Computed values

TiMoSi (Fmmm) / PBEsol / lowest q = 0 optical phonon frequency ν_opt (minus sign if imaginary) 145.8 cm⁻¹ / electron-phonon interaction constant lambda 0.501 / electron mean free path at 300 K 2.822 nm
Al₄GaN₅ (R3̄m) / HSE06 / theoretical lowest direct band-gap energy E_dir 5.735 eV / reciprocal of the direction-averaged inverse hole effective mass 0.953 m0 / G_H 219.9 GPa / polycrystalline Young's modulus (Hill) 521.0 GPa / elastic stiffness constant C11 630.3 GPa / elastic stiffness constant C12 126.4 GPa
PtAg₂Cu₃ (P2/m) / r2SCAN+rVV10 / ΔH_f 0.0 eV/atom
CuGePSe (R3m) / HSE06 / volume 20 Å³ per atom
CsAgTe (P6̄m2) / PBEsol / theoretical bandgap energy 0.5 eV
MgZn₂Sn₂Se₅ (R3m) / PBEsol / lowest q = 0 optical phonon frequency ν_opt (minus sign if imaginary) 18.91 cm⁻¹
In₂BiSbSe₄Te₂ (Cm) / rVV10 / ΔH_f -0.3 eV/atom
InGa₂PAs₂ (Cm) / HSE12 / theoretical bandgap energy 1.5 eV
KNa₂Au₃P₂ (R3̄m) / rev-vdW-DF2 (remark: doubtful: the gap is so narrow that the bands may be inverted) / reciprocal of the direction-averaged inverse hole effective mass 0.191 m0
ZrNiSb (P63mc) / PBEsol / compression modulus 125 GPa
Cd₂HfZn₃ (P4/mmm) / PET-OMAD-S (machine-learned potential) / volume 17 Å³ per atom
RhPtAl₂ (P4/mmm) / PBEsol / ΔH_f -1.0 eV/atom
AuCuIn₂Te₄ (I4̄2m) / r²SCAN / a 6.346 Å / c 12.62 Å / density ρ 6.536 g/cc / mean NN distance 2.661 Å
Mg₂Ga₃ (R3̄m) / r²SCAN / lowest q = 0 optical phonon frequency ν_opt (minus sign if imaginary) 67.84 cm⁻¹
CuAu-ordered copper indium sulfide (P4̄m2) / r²SCAN (remark: without LO-TO splitting) / ω_max(Γ) 306 cm⁻¹; vs lab value: CuInS2 (I-42d): highest zone-centre phonon = 328 cm⁻¹ (infrared spectroscopy)
Sr₂InO₃F (P4/nmm) / HISS (remark: without LO-TO splitting) / ω_max(Γ) 675 cm⁻¹
ScCo3B2 (P6/mmm), +2% uniaxial strain along [11-20] / HSE06 / theoretical bandgap energy 0.0 eV
Ga₂AlP₃ (I4̄m2), at a pressure of 6 GPa / M08-HX / theoretical lowest direct band-gap energy E_dir 4.503 eV
Mg₂H₂O₃ (P3̄m1) / rVV10 / volume 9 Å³ per atom
Hf₄GaGeC₂ (P6̄m2) / PET-OMat-S (machine-learned potential) / compression modulus 139 GPa
Li3TaSe4 (P-43m) / PBEsol / theoretical lowest direct band-gap energy E_dir 2.885 eV
Zn7S3Te4 (Imm2) / PBEsol / effective mass of electrons 0.11 m0
Cs₄Na₂Li₂TeSe₃ (Fmm2), at a pressure of 4.5 GPa / PBEsol / volume 27 Å³ per atom
Mg₃ZnSeTe₃ (Cm), +0.75% isotropic strain within the (100) plane / r²SCAN (remark: without LO-TO splitting) / ω_max(Γ) 287 cm⁻¹